Computed values

crystal, space group, case, method, remark, average volume per atom [Å³/atom], experiment
RbGaPH, P3m1, -, GGA-PBEsol, -, 21, -
ZrZnSn, No. 194, -, MACE-MPA-0 (machine-learned potential), doubtful: it relaxed to a cell whose proportions differ from the given one's by over 8%, 20, -
Pt6SnPb5, No. 155, -, MACE-MPA-0 (machine-learned potential), -, 23, -
CsKNaLuF6, No. 82, -, SevenNet-0+D3(BJ) (machine-learned potential), -, 17, -
Hf3S5Se, No. 8, -, r²SCAN+D3(BJ), -, 23, -
Pd5In, No. 10, -, GGA-PBEsol, doubtful: it relaxed to a cell whose proportions differ from the given one's by over 8%, 15, -
Cd2HgCu2S5, No. 160, -, GAM, -, 24, -
TaMoW2, No. 225, -, rMS-RPBEl, -, 16, -
Mg3Sn2Se5, R-3m, -, GGA-PBEsol, -, 23, -
cubic perovskite SrFeO3, No. 221, biaxially strained by -1.5% in the (110) plane, HSE, -, 11, -
CdHg3STe3, No. 160, -, Stillinger-Weber (force field), -, 31, -
InAl2BN4, No. 111, external pressure of 7.5 GPa, r²SCAN, -, 10, -
MgSi2, No. 166, -, TM, -, 19, -
CsRbNa2S2, P4mm, -, r²SCAN+D3(BJ), -, 28, -
W5Mo, No. 65, -, r²SCAN, -, 16, -
K2HgSnSe4, No. 121, biaxially strained by -1.5% in the (001) plane, r²SCAN+rVV10, -, 27, unstrained K2HgSnSe4 (I-42m): volume 28.27 Å³/atom (diffraction)
Sc4P3S, Pm-3m, -, r²SCAN, -, 19, -
MgLa2SiO6, No. 12, -, MS1, -, 11, -
MnCuAl, No. 129, -, r²SCAN, -, 12, -
BaRuAs, P4/nmm, -, HSE, -, 29, -
In3Al2P4Sb, No. 44, -, PET-OMAD-S (machine-learned potential), -, 25, -
Mg2SiO4, No. 36, external pressure of 5 GPa, rigid-ion Morse (force field), -, 9, Mg2SiO4 (Pnma) at ambient pressure: volume 10.37 Å³/atom (diffraction)
La4CuIn3, No. 25, -, vdW-DF2, -, 34, -
InGaTe, No. 156, +1% [0001] uniaxial strain, HISS+SOC, -, 28, -
BaAgBi, P63/mmc, -, HISS, -, 33, "volume 32.17 Å³/atom (293 K, diffraction)"
SrZnO2, R-3m, at 6 GPa, HSE, -, 17, SrZnO2 (Pnma) at ambient pressure: volume 13.90 Å³/atom (diffraction)
Ag2InGaSe4, No. 82, -, GGA-PBEsol, -, 26, -
NiAs-type IrSn, -, -, SCAN+rVV10, -, 19, volume 19.05 Å³/atom (diffraction)
SbAl3P4, No. 156, -, r²SCAN, -, 23, -
ZrIr2Zn, No. 123, biaxially strained by -1.5% in the (110) plane, GGA-PBEsol, -, 15, -
ScV3Ru4, No. 123, -, MACE-MPA-0 (machine-learned potential), -, 14, -
Nb4V2CuAu3, No. 38, -, PET-OMAD-S (machine-learned potential), -, 16, -